With PET-OMAD-S (machine-learned potential), we obtain for Hg2TeSe (P-4m2) a volume of 31.7 Å³/atom.

Calculations on zinc-blende CdTe (F-43m) (+1.5% biaxial strain in the (001) plane) with PET-OMat-S (machine-learned potential) yield a volume of 36.7 Å³/atom. Experiment gives unstrained CdTe (F-43m) a volume of 34.01 Å³/atom (diffraction).

With DFT (LDA), we obtain for epsilon-TiH2 (I4/mmm) (at 9 GPa) a volume of 6.5 Å³/atom. In the lab, TiH2 (I4/mmm) at ambient pressure shows a volume of 7.25 Å³/atom (diffraction).

With PET-MAD-S 1.6 (machine-learned potential), we obtain for rocksaline MoMgN2 (-2% equibiaxial strain in (0001)) a volume of 9.3 Å³/atom. When unstrained MoMgN2 (P63/mmc) is measured, the volume is 9.68 Å³/atom (298 K, diffraction).